Computed values

Calculations on a sheet of As2Se3 (C2/m) (4 layers) with PBE+rVV10L yield a theoretical smallest direct gap of 0.694 eV. Measurements on bulk As2Se3 (phase not stated) find a smallest direct gap of 2.0 eV (single crystal, 300 K, optical absorption).
With DFT-LDA, we obtain for the vacancy-ordered double perovskite rubidium hexabromostannate(111) surface (Fm3̄m) (12.7 Å thick film) an electron affinity χ of 5.27 eV.
With r²SCAN, we obtain for HfZr₃Nb₄N₈ (P6̄m2) an average DOS within approximately ±0.4 eV of the Fermi level of 0.370 states/eV per atom and an enthalpy of mixing ΔH_mix from the P6̄m2 end members HfNbN₂ and ZrNbN₂ of 0.167 meV/atom.
Calculations on Pt2Si (I4/mmm) with GGA-PBE yield an average DOS within approximately ±0.2 eV of the Fermi level of 0.255 states/eV per atom and a mean carrier speed at the Fermi energy of 10.40 10⁵ m/s.
With PBE+D4, we obtain for a neutral Se-on-S antisite in Cd2SSe (P4/mmm) (32-atom cell, from the pure elements) an E_form of 0.28 eV.
Calculations on the Mg₂PBr(112̄0) surface (R3m) (16.9 Å thick film) with PBE0@PBE yield an electron affinity χ of 3.66 eV.
With GGA-PBE, we obtain for a neutral indium vacancy defect in α′-Ag₃In (32-atom supercell) (remark: doubtful) an average DOS within approximately ±0.4 eV of the Fermi level of 0.300 states/eV per atom.
With HSE06@PBE, we obtain for a freestanding sheet of α-germanium selenide (Pnma) (layer count 2) a valence band maximum below the vacuum level of 4.80 eV. In experiments on GeSe (orthorhombic layered, Pnma), the ionisation energy is 5.48 eV (XPS).
Calculations on a neutral fluorine interstitial in layered alpha-lithium aluminate (biaxial ε_∥ = -0.75% in (0001) ({111} in cubic indices), 28 atoms/cell, μ_i from the pure elements) with r2SCAN+D4 (remark: doubtful: it includes the strain energy of another functional's geometry) yield an E_form of 2.27 eV.
Calculations on a sheet of 2H-TaS2 (P63/mmc) (3 layers) with PBE+D3(BJ) yield a cleaving energy of 0.59 J/m2.
Calculations on TiPtSi₂ (Pmn2₁) with GGA-PBE yield an enthalpy of formation of -0.61 eV atom⁻¹.
Calculations on CoPtNi₂Si₄ (P2₁/m) with GGA-PBEsol yield a length of lattice vector a of 7.749 angstrom, a unit-cell edge length b of 3.351 angstrom, a lattice constant c of 7.774 angstrom and a conventional-cell β of 95.72 deg.
Calculations on a neutral iridium vacancy defect in IrCo₂Ga₃ (P4/mmm) (24-atom supercell, referenced to the pure elements) with SevenNet-0 (machine-learned potential) yield an E_form of 0.49 eV.
Calculations on a (100) slab of thorium digermanide (ThGe₂) (Cmmm) (8.0 Å thick film) with r²SCAN yield a mean nearest-neighbour distance of 2.734 angstrom, a film thickness measured between the outermost atomic centers of 6.328 angstrom and a shortest nearest-neighbor distance of 2.472 angstrom.
With MS2, we obtain for oxygen substituting for nitrogen (site 1 of 2) in B₃N₂P (P3m1) (25% O doping) an average DOS within approximately ±0.4 eV of the Fermi level of 0.059 states/eV per atom.
Calculations on In₄AlAs₅ (Cm) with PET-OMat-S (machine-learned potential) yield a compression modulus of 51 GPa.
With HSE06@PBE, we obtain for a (112̄0) slab of magnesium silicon nitride (MgSiN₂) (R3m) (9.2 Å thick film) a theoretical bandgap of 2.88 eV. Experiment gives bulk MgSiN2 (Pna21) a band gap of 5.6 eV (X-ray emission and absorption).
With WC, we obtain for the CuPt-ordered AlGaAs₂(112̄0) surface (6.1 Å thick film) a valence band maximum below the vacuum level of 5.18 eV.
With PBE+D4, we obtain for the rock-salt barium oxide(110) surface (7.9 Å thick film) (remark: doubtful: it includes the strain energy of another functional's geometry) a specific surface energy of 0.75 J/m2.
Calculations on the Al₅InSb₆(101̄0) surface (P31m) (19.6 Å thick film) with MACE-MPA-0 (machine-learned potential) yield a specific surface energy of 0.45 J/m2.
Calculations on LiAsSe₂ (C2/m) with GGA-PBEsol yield an enthalpy of formation of -0.55 eV atom⁻¹.
With GGA-PBEsol, we obtain for Y₃SeS₂ (Immm) an enthalpy of formation of -2.04 eV atom⁻¹.
Calculations on a (0001) film of RhPd2 (about 14 Å thick ({111} on the underlying cubic axes), with Cu for the outermost Pd) with GGA-PBE yield a mean nearest-neighbour distance of 2.649 angstrom, a height difference Δz between the highest and lowest atoms of 10.89 angstrom and a shortest interatomic distance between a substituted site and the remainder of the film of 2.601 angstrom.
Calculations on spinel LiTi₂O₄ with GGA-PBE yield an enthalpy of formation of -2.87 eV atom⁻¹.
Calculations on Al8C3SiGe2 (Cm) with GGA-PBEsol (remark: doubtful: it includes the strain energy of another functional's geometry) yield an enthalpy of formation of 0.16 eV atom⁻¹.
With HSE06@PBE, we obtain for CsKTe3 (Cmc21) a theoretical bandgap of 0.80 eV.
With r2SCAN+rVV10, we obtain for CuPd₂PAs (Pmm2) (remark: doubtful: it includes the strain energy of another functional's geometry) an enthalpy of mixing ΔH_mix from the Pmm2 end members Cu₃PAs and Pd₃PAs of 19.04 meV/atom.
With GGA-PBE, we obtain for Ga4AlAs4Sb (Cm) a harmonic mean of the directional hole effective masses of 0.109 m_e.
With GGA-PBE, we obtain for a neutral nitrogen vacancy defect (site 6 of 8) in SnGeSi₄N₈ (Pm) (28-atom supercell) an average outward displacement of the defect's nearest neighbors of -0.070 angstrom and a maximum host-atom displacement of 0.172 angstrom.
Calculations on a neutral gallium vacancy defect in Al₂GaP₂As (P3m1) (24-atom supercell, referenced to the pure elements) with GGA-PBE (remark: doubtful) yield an E_form of 3.31 eV.
With GGA-PBEsol, we obtain for the Ga₂GeSiO₇(010) surface (Cm) (8.2 Å thick film) an electron affinity χ of 4.90 eV.
With SevenNet-0 (machine-learned potential), we obtain for Sr4Hf3NbO12 (P-1) an enthalpy of formation of -3.25 eV atom⁻¹.